First-principles data

compound, space group, system, lab value, functional, result
SnGeSi2O8, "Pmmm, orthorhombic", -, -, rigid-ion Morse (force field), energy relative to the Immm ordering 4.137 meV per atom
Mg3ZnN (magnesium zinc nitride), "Pm-3m, cubic", -, -, SCAN, enthalpy of formation -0.44 eV per atom
zinc-blende boron phosphide, -, -, volume 11.68 Å³/atom (diffraction), PBE, volume 11.9 A^3/atom
LiNbO3-type ZnGeO3, R3c, +2% biaxial strain in the (0001) plane, -, PBEsol, volume 9.8 A^3/atom